Simulation summary

Formula	Symmetry	Method	Remark	Longitudinal speed of sound in a polycrystal [km/s]	Transverse speed of sound in a polycrystal [km/s]	Elastic Debye temperature [K]	measured
NaCl-type rubidium iodide	-	DFT (PBEsol)	-	2.233	1.204	109.7	longitudinal speed of sound 2.245 km/s (298 K), transverse speed of sound 1.179 km/s (NaCl structure, polycrystal, derived from elastic constants and density, VRH average), Debye temperature 103 K (0 K)
NiPt2Au9	C2/m	r2SCAN meta-GGA	-	3.366	1.217	161.4	-
MgZn2CdSTe3	Pm	DFT (PBEsol)	-	3.794	1.913	209.8	-
AlFeO$_{4}$	#14	DFT (PBEsol)	not the ground state	9.102	5.041	806.4	-